Calculated properties

Calculations on CsRbThSrS4 in P2/m, #10 with mBEEF yield a volume of 32.0 Å³ per atom.
With GFN1-xTB (tight binding), we obtain for rock-salt PbSe (uniaxial strain ε = -1.2% along [111]) a volume of 25.9 Å³ per atom. In experiments on unstrained PbSe (Fm-3m), the volume is 28.71 Å³/atom (diffraction).
Calculations on LiNiTe2 in R-3m with DFT (PBEsol) yield a volume of 20.8 Å³ per atom.
Calculations on Y3Zn2Al in P4/mmm, #123 with DFT (r2SCAN) yield a volume of 22.9 Å³ per atom.